When Ag5CuSn2 in Pm, #6 (+1% uniaxial strain along [010]) is calculated with GGA-PBE, the theoretical band gap is 0.00 eV.
When Ba2LaSbO6 in C2/m is calculated with PW91, the theoretical band gap is 3.18 eV.
We ran GGA-PBEsol on KNbH3 in Pm-3m, #221 and found that its theoretical band gap is 0.00 eV.
When CsRbMg2Cl6 in P-6m2, #187 (-1% biaxial strain in the (0001) plane) is calculated with GGA-PBEsol, the theoretical band gap is 4.80 eV.
When Nb7Co6 mu phase is calculated with GGA-PBE, the theoretical band gap is 0.00 eV.
When an atomically thin sheet of Al4Te2SeS is calculated with r²SCAN, the theoretical band gap is 1.58 eV.
We ran PBE0@PBE on In3AlGa2N6 in P31m, #157 (+3% uniaxial strain along [0001], other dimensions held) and found that its theoretical band gap is 1.99 eV.
When L12 Fe3Ni in Pm-3m (on the lattice of Fe3Pt) is calculated with PW91, the theoretical band gap is 0.00 eV.
When AgTaO3 in Pm-3m, #221 is calculated with HSE06@PBE, the theoretical band gap is 3.36 eV.
We ran GGA-PBE on H2CdGeO4 in Pm, #6 and found that its theoretical band gap is 1.41 eV.
We ran GGA-PBEsol on Ba2TiSnO6 in Fm-3m (+1.6% biaxial strain in the (001) plane, other dimensions held) and found that its theoretical band gap is 2.68 eV.
We ran GGA-PBE on SMoO6 in P4/mmm, #123 and found that its theoretical band gap is 0.00 eV.
As measured, unstrained HfSiS (PbFCl-type tetragonal, P4/nmm) has a band gap of 0 eV (metallic, no gap). When HfSiS in P4/nmm (on the lattice of HfSiSe) is calculated with PBE+D3(BJ), the theoretical band gap is 0.00 eV.
When TaNbVN3 in Pm (+2.4% biaxial strain in the (100) plane, other dimensions held) is calculated with GGA-PBE, the theoretical band gap is 0.00 eV.
We ran HSE06@PBE on cubic KZnF3 (+1% uniaxial strain along [001]) and found that its theoretical band gap is 6.24 eV.
Experiment gives unstrained CdZnSe2 (alloy, F-43m) a band gap of 2.1 eV (experimental value quoted from Adachi's 2009 compilation). When CdZnSe2 in P3m1 (on the lattice of CdZnS2) is calculated with HSE06@PBE, the theoretical band gap is 1.89 eV.